Calculated properties

crystal & space group & case & method & remark & result & measured \\
\hline
Mg1 O1 & Fm3̄m & under uniaxial strain of -1.5% in the [111] direction & DFT-LDA & - & atomic volume 8.9 Å^3/atom & unstrained Mg1 O1 (Fm-3m): volume 9.35 Å³/atom (300 K, diffraction) \\
HfTiGe2Si2 & F222 & -1.2% biaxial strain in the (001) plane & GGA-PBE & - & longest Hf bond length in the first coordination shell 2.881 Å; perpendicular strain ε⊥ along the (001) normal 0.501 % & - \\
Ag1 Cl2 Cu1 & R3m & - & PET-OMAD-S (machine-learned potential) & - & lowest optical-branch frequency at the BZ center (negative for an imaginary mode) 26.29 cm^-1 & - \\
Fe2 O6 Rb5 V1 & I4̄2d & - & PBE+U & - & atomic volume 21.1 Å^3/atom & - \\
YBCO (YBa2Cu3O7) & - & - & MACE-MPA-0 (machine-learned potential) & - & atomic volume 13.8 Å^3/atom & volume 13.24 Å³/atom (diffraction) \\
MnFe2CoB2 & Cm & +0.8% biaxial strain in the (001) plane & GGA-PBE & - & DOS within ~0.2 eV of EF 0.761 states/eV per atom; spin polarization near EF -13.93 %; largest local magnetic moment (spin contribution) 1.959 μB; elastic strain energy 1.758 meV per atom; average in-plane normal stress (+ tensile, − compressive) 3.745 GPa & - \\
alpha-cristobalite SiO2 & P41212 & -2% uniaxial strain along [001] & Tersoff (force field) & without LO-TO splitting & highest-frequency Γ mode without LO–TO splitting 1234 cm^-1 & unstrained SiO2 (P41212): highest zone-centre phonon 1196 cm⁻¹ (powder, infrared spectroscopy) \\
As1 In3 N2 & Imm2 & - & SCAN & - & DOS within ~0.2 eV of EF 0.077 states/eV per atom & - \\
rock-salt GeS & Fm-3m & at 7.5 GPa & optB88-vdW & - & atomic volume 18.9 Å^3/atom & GeS (Pnma) at ambient pressure: volume 20.48 Å³/atom (diffraction) \\
O5 Ta2 & Pmmn & under uniaxial strain of -0.75% in the [010] direction & HSE06@PBE & - & theoretical VBM–CBM gap 4.11 eV & unstrained O5 Ta2 (phase not stated): band gap 4.2 eV (300 K) \\
2H-CuGaO₂ & - & - & SevenNet-0 (machine-learned potential) & - & formation enthalpy -1.36 eV per atom & - \\
In2 P1 Sb1 & R3m & pressure: 6 GPa & GGA-PBE & - & lattice parameter a 4.287 Å; unit-cell edge length c 21.20 Å; mass density 5.643 g/cc; nearest-neighbor distance averaged over all atoms 2.572 Å; shortest bond length from P to its first coordination sphere 2.502 Å; longest P bond length in the first coordination shell 2.573 Å & - \\
Ba2BiNbO6 & Pmm2 & - & GGA-PBEsol & doubtful & me* 1.55 mₑ & - \\
Mn1 Ni1 & P4/mmm & lattice parameters set to PtMn values & LAK & - & magnetic moment 0.03 μB/atom & - \\
O3 Sn1 Sr1 & Pm3̄m & pressure: 20 GPa & rigid-ion Morse (force field) & - & atomic volume 12.2 Å^3/atom & O3 Sn1 Sr1 (Pnma) at ambient pressure: volume 13.07 Å³/atom (diffraction) \\
Al1 Ga3 N4 & P4̄3m & ε_biax = +2% in the (110) plane & GFN1-xTB (tight binding) & - & atomic volume 13.1 Å^3/atom & - \\
Ag1 Cu2 Ir1 & Pmm2 & lattice parameters set to CoAgCu₂ values & GGA-PBEsol & - & nearest-neighbor distance averaged over all atoms 2.560 Å; average distance from the Ir site to its 12 nearest neighbors 2.601 Å & - \\
LiInSe2 & Pna21 & -3% biaxial strain in the (010) plane & GGA-PBEsol & - & static relative permittivity 8.8 & unstrained LiInSe2 (orthorhombic, Pna21): static permittivity 8.5 \\
S1 Se1 Ti1 & - & 2D slab, uniaxial strain of +3% in the sheet plane, transverse to the shortest primitive vector, no Poisson relaxation & r²SCAN & - & electron affinity 5.52 eV & - \\
C2 Ge1 Si2 Sn1 & Imm2 & under uniaxial strain of +1% in the [010] direction & r²SCAN & - & DOS within ~0.2 eV of EF 0.241 states/eV per atom & - \\
Mg4 S1 Se1 Te2 & Pmm2 & - & GGA-PBEsol & - & theoretical VBM–CBM gap 1.71 eV & - \\
zinc-blende InBi & - & ε_biax = -0.8% in the (110) plane & GGA-PBE & - & atomic volume 39.9 Å^3/atom & unstrained InBi (P4/nmm): volume 29.88 Å³/atom (diffraction) \\
As1 F1 In2 & P4/nmm & - & GGA-PBEsol & - & atomic volume 21.7 Å^3/atom & - \\
Pb2ZrTiO6 & I4/m & - & LDA+U & - & directionally averaged hole effective mass (harmonic mean) 0.675 mₑ & - \\
In6 S3 Se2 Te1 & Cm & under uniaxial strain of -1.2% in the [100] direction & PBE+D3(BJ) & - & directionally averaged hole effective mass (harmonic mean) 0.174 mₑ; elastic strain energy 0.706 meV per atom; uniaxial tensile stress (negative in compression) -0.655 GPa & - \\
SrGa2PbO6 & R-3 & at 3 GPa & GGA-PBEsol & - & atomic volume 14.1 Å^3/atom & - \\
AuCuFe2As2 & P-4m2 & - & GGA-PBE & - & atomic volume 15.2 Å^3/atom & - \\
C5 Hf1 Nb2 Ta2 & R3m & - & r²SCAN & - & theoretical VBM–CBM gap 0.00 eV & - \\
C2 Hf1 Zr1 & P4/mmm & - & MACE-MPA-0 (machine-learned potential) & - & bulk modulus B 280 GPa & - \\
Cu4 Mn1 & R3̄m & pressure: 4.5 GPa & DFT-LDA & - & theoretical VBM–CBM gap 0.00 eV & - \\
cubic ZnZrF₆ & - & - & PBE+U & - & atomic volume 16.7 Å^3/atom & - \\
I4 Sn1 & P2/c & - & PBE+D3(BJ) & - & mass density 5.276 g/cc; nearest-neighbor distance averaged over all atoms 2.854 Å; lattice parameter a 7.039 Å; unit cell dimension b 8.253 Å; unit-cell edge length c 7.093 Å; conventional-cell β 106.9 degrees & I4 Sn1 (cubic, Pa-3): density 4.473 g/cm³ (273 K) \\